With PET-OMAD-S (machine-learned potential), we obtain for HfWCSi (No. 160) (P = 10 GPa) (remark: doubtful: it relaxed to a cell whose proportions differ from the given one's by over 8%) a volume per atom of 13.3 Å³ per atom. With vdW-DF2, we obtain for ordered In₀.₄Ga₀.₆P (No. 8) a volume per atom of 24.6 Å³ per atom. With GFN1-xTB (tight binding), we obtain for Si₇C (No. 6) a volume per atom of 18.9 Å³ per atom. Calculations on Ti₃Ag₃Au (No. 63) (ordered, space group Cmcm, 44% unlike pairs) with PBEsol yield a volume per atom of 16.4 Å³ per atom. Calculations on NbMoTe₄ (No. 164) (biaxially strained by -1% in the (0001) plane) with r2SCAN+rVV10 yield a volume per atom of 26.2 Å³ per atom. Calculations on TiTaMoIr (F-43m) with WC yield a volume per atom of 15.5 Å³ per atom. With LDA, we obtain for Zn₅OTe₄ (No. 82) a volume per atom of 22.6 Å³ per atom. With rev-vdW-DF2, we obtain for β-tin(II) selenide (No. 63) a volume per atom of 26.8 Å³ per atom. Measurements on SnSe (Fm-3m) find a volume of 27.27 Å³/atom (diffraction). With PBEsol, we obtain for Ti₂V₄MoWSi₄ (No. 8) a volume per atom of 13.7 Å³ per atom. With PBEsol, we obtain for KAsZr₂O₆ (No. 38) (P = 6 GPa) a volume per atom of 13.5 Å³ per atom. Calculations on MnZnGa₄O₈ (No. 216) (biaxially strained by -2% in the (111) plane) with MACE-MPA-0 (machine-learned potential) yield a volume per atom of 10.8 Å³ per atom. With AM05, we obtain for FeGa₆Ge₂ (No. 189) a volume per atom of 16.4 Å³ per atom. Calculations on SnZnSSe (No. 156) with rev-vdW-DF2 yield a volume per atom of 26.0 Å³ per atom. With PBEsol, we obtain for SbGa₃Se₄Te₂ (No. 8) (uniaxial [100] strain of +0.8%) a volume per atom of 28.4 Å³ per atom. Calculations on PbCl₂F₃I (No. 64) (P = 0.5 GPa) with HSE06+D3(BJ) (remark: doubtful: this method may have relaxed the cell to another structure than the given one) yield a volume per atom of 21.3 Å³ per atom. With r2SCAN+rVV10, we obtain for SnS₂O₈ (No. 12) a volume per atom of 12.7 Å³ per atom. With CHGNet 0.3.0+D3(BJ) (machine-learned potential), we obtain for CS2 (P42/mnm) (remark: doubtful: it relaxed to a cell whose proportions differ from the given one's by over 8%) a volume per atom of 30.2 Å³ per atom. Calculations on B20 PtAl (No. 198) (uniaxial [001] strain of -2.4%) with HSE06 yield a volume per atom of 14.3 Å³ per atom. Calculations on TiV₅W₂ (No. 139) with MACE-MPA-0 (machine-learned potential) yield a volume per atom of 14.4 Å³ per atom. Calculations on Zr₄NbCN₄ (No. 160) (biaxially strained by +2.4% in the (0001) plane) with PBEsol yield a volume per atom of 12.1 Å³ per atom. With r²SCAN, we obtain for LaAu₆Si₂ (No. 123) (biaxially strained by +1.6% in the (001) plane) a volume per atom of 18.9 Å³ per atom. Calculations on RbCuSe (P63/mmc) with PBEsol yield a volume per atom of 25.4 Å³ per atom. With PBEsol, we obtain for Mo₂Cr₃C₂ (No. 12) a volume per atom of 10.3 Å³ per atom. Calculations on TiV₅ (No. 164) with PET-OMat-S (machine-learned potential) yield a volume per atom of 14.0 Å³ per atom.